Simulation summary

ordered WS1.75Se0.25 [#156] by PBE0@PBE → theoretical minimum direct energy gap 2.549 eV
WZ AlAs by PBE (remark: without LO-TO splitting) → highest Γ-point phonon frequency 349 1/cm; vs experimental value: AlAs (zinc blende, F-43m): highest zone-centre phonon = 363 cm⁻¹ (Raman)
ordered CdS0.25Se0.75 [#8], +3% uniaxial strain along [010], other dimensions held by MACE-MPA-0 (machine-learned potential) → strain energy Es 4.754 meV per atom, uniaxial stress σ (positive in tension) 1.712 GPa
Ni2OSI2 [Pmm2], +3.6% shear strain between [010] and [001] by rev-vdW-DF2 → electronic density of states near the Fermi level (within about 0.2 eV) 0.552 states/eV per atom, strain energy Es 0.308 meV per atom, shearing stress 0.122 GPa
VGe3 [#223], -1.5% uniaxial strain along [111] by CHGNet 0.3.0 (machine-learned potential) → strain energy Es -11.78 meV per atom, uniaxial stress σ (positive in tension) 6.031 GPa
HfRhGe [#189] by r2SCAN → electronic density of states near the Fermi level (within about 0.2 eV) 0.581 states/eV per atom
Sr2ZrTiO6 [#25], at 4 GPa by r2SCAN → me* 1.39 mₑ
Hf4TiC2N3 [#160], +0.75% uniaxial strain along [0001] by PBEsol → electronic density of states near the Fermi level (within about 0.2 eV) 0.253 states/eV per atom, strain energy Es 0.890 meV per atom, uniaxial stress σ (positive in tension) 3.266 GPa
SiGe5 [I-4m2] by PBE (remark: doubtful: it includes the strain energy of another functional's geometry) → formation energy 0.02 eV per atom
MgZnSi2N4 [#7], -1.2% uniaxial strain along [010] by vdW-DF2 → hole conductivity effective mass (directional harmonic mean) 1.216 mₑ
Sn3GeO4 [P21] by rev-vdW-DF2 (remark: doubtful) → hole conductivity effective mass (directional harmonic mean) 1.167 mₑ
NaNbS2 [#194], +1.5% biaxial strain in the (10-10) plane by PBE → hole conductivity effective mass (directional harmonic mean) 0.672 mₑ, strain energy Es 3.583 meV per atom, average in-plane stress (tensile positive) 2.306 GPa
CdF2 [#136] by PBE → density 5.198 g cm⁻³, mean distance to the closest neighbouring atom 2.257 Å, cell parameter a 5.201 Å, c 3.552 Å, ⟨dNN⟩ (Cd site, 6-fold coordination) 2.269 Å; vs experimental value: CdF2 (Fm-3m): density = 6.33 g/cm³ (298 K)
Hg4S2SeTe [#156] by PET-OMat-S (machine-learned potential) → incompressibility 41 GPa
HfZr2Nb2N5 [#160], +1.6% biaxial strain in the (0001) plane by PBE → atomic volume 11.7 Å3/atom
Na3VAs2Cl2 [#42], at 1 GPa by PBE → theoretical band-gap energy 0.32 eV
BiScAlN3 [#156] by PBEsol → formation energy -0.72 eV per atom
Ge3Sc2Se3Te3 [#12] by r2SCAN → atomic volume 25.9 Å3/atom
Hf2ZrTiO8 [#111], +0.8% uniaxial strain along [100] by PBE → c 5.081 Å, density 7.864 g cm⁻³, mean distance to the closest neighbouring atom 2.003 Å, shortest Zr–neighbor distance in the first coordination shell 2.113 Å, distance from Zr to its farthest first-shell neighbor 2.349 Å, average strain perpendicular to the loading direction -0.233 %
Pb2HfTiO6 [#25] by PBEsol (remark: doubtful) → atomic volume 13.3 Å3/atom
FeNiO2 [#12], -1.5% uniaxial strain along [010] by CHGNet 0.3.0 (machine-learned potential) (remark: doubtful: it relaxed to a cell whose proportions differ from the given one's by over 8%) → strain energy Es 0.743 meV per atom, uniaxial stress σ (positive in tension) -1.643 GPa
simple cubic As by PET-OMAD-S (machine-learned potential) → atomic volume 19.6 Å3/atom; vs experimental value: As (R-3m): volume = 21.30 Å³/atom (4 K, diffraction)
In3AlGa2As6 [#157] by PBEsol → incompressibility 61 GPa
BiGaAl2Sb4 [#115] by PBE → softest optical mode frequency at q = 0 (negative if unstable) 26.07 1/cm